Simulation summary

tetragonal GaAlSb2 (I-42d, tetragonal) / HSE06 / calculated direct band gap: 1.50 eV / calculated density: 4.85 g/cm³ / energy above the convex hull of competing phases: 4 meV per atom
ZnGeCl (P-3m1) / r2SCAN+rVV10 / calculated direct band gap: 0.23 eV
orthorhombic YSeCl (Pmmn, orthorhombic) / HSE06 / calculated direct band gap: 3.28 eV
orthorhombic AgCa2YS4 (Cmmm, orthorhombic) / HSE06 / calculated direct band gap: 3.47 eV
orthorhombic Tl4ZnCl6 (Pmn21, orthorhombic) / HSE06 / calculated direct band gap: 3.68 eV / calculated E_g^SOC: 3.45 eV
SrCd2O3 (P-3m1) / HSE06 / calculated direct band gap: 2.26 eV / calculated density: 7.03 g/cm³ / energy above the convex hull of competing phases: 26 meV per atom
CuBr (P4/nmm) / HSE06 / calculated direct band gap: 2.61 eV [measured: CuBr (F-43m): band gap 3.0 eV]
wolframite-type MgWO4 / HSE06 / calculated direct band gap: 5.04 eV / calculated density: 6.89 g/cm³ / energy above the convex hull of competing phases: -83 meV per atom [measured: band gap 4.06 eV (wolframite, monoclinic), density 6.89 g/cm³]
ThTe3 (P21/m) / r2SCAN+rVV10 / calculated direct band gap: 0.78 eV
sudovikovite (PtSe2) / HSE06 / calculated direct band gap: 0.87 eV
monoclinic NaLi2NbSe4 (C2/m, monoclinic) / r2SCAN+rVV10 / calculated direct band gap: 1.21 eV
orthorhombic K2SrMgI4Br2 (Cmc21, orthorhombic) / HSE06 / calculated direct band gap: 4.79 eV
monoclinic Ga2Se5 (P21, monoclinic) / HSE06 / calculated direct band gap: 2.02 eV
orthorhombic Ga2S3 (Cmc21, orthorhombic) / HSE06 / calculated direct band gap: 1.80 eV [measured: Ga2S3 (Cc): band gap 2.8 eV]
AsTeI (P3m1) / HSE06 / calculated direct band gap: 1.59 eV
NaLiPdP2 (Cmcm) / HSE06 / calculated direct band gap: 0.49 eV